First-principles data

Compound, Symmetry, Method, Formation energy per atom [eV/atom], observed
tetragonal ThMnGa3, P42/mmc, r²SCAN, -0.50, -
monoclinic Na2Ge3P3, C2/m, r²SCAN, -0.32, -
Na11Zn4As3, P-6m2, PBE, -0.26, -
NaCl-type gadolinium monosulfide, -, r2SCAN+rVV10, -2.32, "formation enthalpy -440 kJ/mol (298 K, solution calorimetry)"
hexagonal ZrNi3H4, P63mc, r²SCAN, -0.24, -
tetragonal HoNiBC, P4/nmm, PBE, -0.54, -
CuNi(OH)2F2, P21, r2SCAN+rVV10, -1.49, -
ThRu2, P63/mmc, PBEsol, -0.27, ThRu2 (Fd-3m): formation enthalpy -86.69 kJ/mol (high-temperature direct synthesis calorimetry)